* langasite-type La<sub>3</sub>Ga<sub>5</sub>ZrO<sub>14</sub>: HSE06 theoretical minimum direct energy gap 5.64 eV
* Te2O5 (P21): r2SCAN0 formation enthalpy -0.95 eV per atom
* CaTi2Bi2O (P4/mmm): r2SCAN magnetization M 0.00 Bohr magnetons per atom
* calcium cobalt oxide (CaCo<sub>2</sub>O<sub>4</sub>) (I4<sub>1</sub>/a, tetragonal): HSE06, on the structure from r2SCAN+U, of the electrons alone, at long wavelengths refraction index 2.359, birefringence 0.436
* Lu5Pt4 (Pnma): r2SCAN average volume per atom 21.5 Å³/atom
* Rb2In2As2O (C2/m): G₀W₀@HSE06 with spin-orbit coupling E<sub>inv</sub> (G0W0, negative for inverted bands) 1.98 eV, classification margin from one-shot GW 1.98 eV
* Na-Au-Bi compound Na<sub>2</sub>AuBi (Cmcm, orthorhombic), start: r²SCAN: GW (G₀W₀@r2SCAN) theoretical band-gap energy 0.83 eV
* Ca<sub>3</sub>BN<sub>3</sub> (P4/mmm, tetragonal): r2SCAN+rVV10 average volume per atom 14.4 Å³/atom; vs observed: volume = 14.78 Å³/atom (diffraction)
* Y-Cu compound Y<sub>3</sub>Cu<sub>2</sub> (Cmmm, orthorhombic): r2SCAN formation enthalpy -0.16 eV per atom
* thallium silver telluride (TlAgTe) (Pnma, orthorhombic), (201) surface: r2SCAN γ<sub>surf</sub> 0.25 J m⁻²
* RbK(OH)<sub>2</sub> (I4/m, tetragonal): HSE06 theoretical minimum direct energy gap 5.98 eV
* CaCrO(PO<sub>4</sub>) (C2/c, monoclinic): the RPA on the spins' coupling (on r2SCAN+U's orbitals) energy of antiparallel relative to parallel spins in the random phase approximation -36 meV per magnetic atom, exchange coupling J through a single anion (RPA) -18.1 meV